1. gallium aluminum arsenide (GaAl2As3) (Imm2, No. 44): DFT (PBEsol) volume 23.0 Å³/atom
2. hafnium chromium nitride (HfCrN2) (P-6, No. 174): SevenNet-l3i5 (machine-learned potential) volume 11.1 Å³/atom
3. HfSeTe (C2/m, No. 12), -0.5% uniaxial strain along [010]: PBE+D3(BJ) density of states at the Fermi level 0.148 states/eV per atom, energy relative to the unstrained cell 0.183 meV/atom, uniaxial stress, positive in tension -0.378 GPa
4. Ga6N3P2As (P3m1, No. 156), +2.4% biaxial strain in the (0001) plane: DFT (PBEsol) theoretical band gap 0.00 eV
5. Hf3RuN4 (R-3m): DFT-LDA density of states within about 0.2 eV of the Fermi level 0.244 states/eV per atom
6. Hf2P3I3 (Pm, No. 6): PBE+D3(BJ) shortest distance from Hf to its first shell of neighbours 2.519 Å, longest distance from Hf to its first shell of neighbours 2.560 Å
7. copper aluminum telluride (CuAlTe2) (I-42d, No. 122): DFT (PBEsol) mean electron mass 0.10 m_e
8. ordered In0.5Al0.5BN2 (Pm, No. 6): DFT-LDA (remark: doubtful: it includes the strain energy of another functional's geometry) energy of formation -0.83 eV/atom
9. ordered Ba0.5Sr0.5WO3 (P4/mmm, No. 123), on the lattice of BaSrV2O6: DFT (PBEsol) theoretical band gap 0.00 eV
10. Ti3Co3Ge2Si (P-6): PET-OMat-S (machine-learned potential) energy of formation -0.66 eV/atom
11. ordered Sn0.5Ge0.25Si0.25O2 (I-4, No. 82), -0.8% biaxial strain in the (110) plane: DFT (PBEsol) mean electron mass 0.21 m_e
12. MoSSe, sheet, +3% biaxial strain in its plane: DFT (r2SCAN) mean distance to the nearest neighbour 2.467 Å, height between the outermost atoms 3.313 Å, shortest distance from Se to its first shell of neighbours 2.543 Å, longest distance from Se to its first shell of neighbours 2.561 Å
13. InGaTe2 (I4/mcm): rev-vdW-DF2 (remark: doubtful: it includes the strain energy of another functional's geometry) energy of formation -0.20 eV/atom
14. ordered In2S2.5Se0.5 (C2, No. 5): DFT (PBEsol) (remark: doubtful: it includes the strain energy of another functional's geometry) energy of formation -0.55 eV/atom
15. ordered GeS0.5Se0.5, sheet, +4% uniaxial strain along a shortest lattice vector: DFT-LDA electron affinity 3.76 eV
16. ordered Sn0.4Ge0.3Si0.3 (R3m, No. 160), +5.4% shear strain between [11-20] and [0001]: DFT (PBEsol) density of states within about 0.2 eV of the Fermi level 0.127 states/eV per atom, energy relative to the unstrained cell 6.231 meV/atom, shear stress 1.395 GPa
17. VAsCl, sheet: DFT (PBE) (remark: doubtful) density of states within about 0.2 eV of the Fermi level 0.483 states/eV per atom, spin polarisation near the Fermi level -47.29 %
18. molybdenum iron boride (MoFeB2) (Pmc21, No. 26), +1% biaxial strain in the (100) plane: DFT (PBEsol) density of states within about 0.2 eV of the Fermi level 0.641 states/eV per atom, spin polarisation near the Fermi level -40.22 %, largest spin moment on one atom 1.398 μB, energy relative to the unstrained cell 3.124 meV/atom, mean in-plane stress, positive in tension 5.574 GPa
19. ruthenium germanide (RuGe) (Pm-3m, No. 221), on the lattice of RuSi: DFT (r2SCAN) (remark: without LO-TO splitting) top optical phonon 218 cm-1
20. lead zinc sulfide (PbZnS2) (P-6m2, No. 187): HSE06@PBE theoretical smallest direct gap 1.051 eV
21. NiAs-type BeSe: hybrid DFT (HSE06) theoretical band gap 1.10 eV; vs lab value: BeSe (adamantine, F-43m): band gap 4.3 eV (300 K)
22. bcc Ni: SCAN net moment 0.67 μB/atom; vs lab value: Ni (bcc, Im-3m): saturation moment per atom 0.52 μB (film under 3.5 nm thick on GaAs(001))
23. lanthanum tantalum oxide (LaTaO4) (P-4m2, No. 115): DFT (r2SCAN) theoretical smallest direct gap 3.051 eV
24. Zn3SeTe2 (I-4m2): DFT-LDA lowest optical phonon at the zone centre (negative if imaginary) 45.13 cm⁻¹
25. yttrium niobium oxide (YNbO4) (P-4m2, No. 115), at 4 GPa: revTPSS theoretical smallest direct gap 2.119 eV; vs lab value: YNbO4 (monoclinic fergusonite, C2/c) at ambient pressure: band gap 4.56 eV (powder, 300 K, diffuse reflectance)
26. lead zirconium ruthenium oxide (Pb2ZrRuO6) (P4/mmm, No. 123): WC net moment 0.17 μB/atom
27. Mn2VSbTe5, sheet, +3% biaxial strain in its plane: DFT (PBEsol) (remark: doubtful) work function 4.93 eV
28. magnesium zinc oxide (MgZn2O3) (F222, No. 22): SevenNet-0 (machine-learned potential) volume 12.4 Å³/atom
29. scandium indium gallium oxide (ScInGa2O6) (R3, No. 146), +0.8% biaxial strain in the (0001) plane: DFT (PBEsol) volume 10.9 Å³/atom
30. ordered Sn0.5Ge0.5Se0.5Te0.5 (R3m, No. 160): hybrid DFT (HSE06) theoretical smallest direct gap 0.777 eV
31. HfSSe (P3m1), +1.5% biaxial strain in the (0001) plane: vdW-DF volume 26.4 Å³/atom
32. willemite-II Si3N4, +2% uniaxial strain along [001], other dimensions held: SevenNet-0 (machine-learned potential) energy relative to the unstrained cell 4.502 meV/atom, uniaxial stress, positive in tension 7.346 GPa